First-principles data

Within PBE+D3(BJ), SiPbN₂F₂ [No. 65] is found to have a formation energy of -0.8 eV/atom. Within MACE-MPA-0 (machine-learned potential), Li₂PdO₂ [No. 71] (-0.75% [010] uniaxial strain) is found to have a volume of 11 Å³/atom. Experimentally, unstrained Li2PdO2 (Immm) has a volume of 10.41 Å³/atom (diffraction). Ho₉VRe₃Pb [No. 194] was studied in DFT-PBE, where its lattice constant a equals 9.812 Å and its lattice constant c equals 8.363 Å. Within HSEsol, bixbyite Sc₂O₃ is found to have a calculated smallest direct gap of 5.651 eV. When it is measured, the band gap is 6.3 eV (bixbyite). Within PET-OMat-S (machine-learned potential), AlBAsSb [No. 160] ((0001)-plane biaxial strain: +1.5%) (remark: doubtful: it relaxed to a cell whose proportions differ from the given one's by over 8%) is found to have a volume of 21 Å³/atom. Ga₄Al₂N₅P [No. 156] ((0001)-plane biaxial strain: -1.2%) was studied in DFT-PBE, where its lattice constant a equals 3.243 Å, its lattice constant c equals 16.36 Å, its density equals 4.836 g/cm³, its mean distance to the nearest neighbour equals 1.970 Å, its shortest distance from P to its first shell of neighbours equals 2.216 Å and its longest distance from P to its first shell of neighbours equals 2.381 Å. perovskite KZnF3 [Pm-3m] (-2.25% uniaxial strain along [001], other dimensions held) was studied in DFT (r2SCAN) (remark: doubtful), where its hole mass (harmonic mean over directions) equals 1.115 m_e. Within r2SCAN+rVV10, ordered In₀.₂₅Ga₀.₇₅Se [No. 156] (+2.4% [112̄0] uniaxial strain) (remark: without LO-TO splitting) is found to have a highest zone-center phonon frequency of 300 cm-1. MoSiC₂ [No. 156] ((112̄0)-plane biaxial strain: +4.5%) was studied in PET-MAD-S 1.6 (machine-learned potential), where its volume equals 12 Å³/atom. Within r2SCAN+rVV10, Li₃Fe₃TeO₈ [No. 166] (-0.8% [0001] uniaxial strain) is found to have a net magnetic moment of 0.9 μB/atom. Within hybrid DFT (HSE06), CuIn₂SnO₆ [No. 187] is found to have a net magnetic moment of 0.1 μB/atom. wurtzite BN ((101̄0)-plane biaxial strain: +2%) was studied in PET-OMat-S (machine-learned potential), where its lowest optical phonon at the zone centre (negative if imaginary) equals 452.5 cm⁻¹.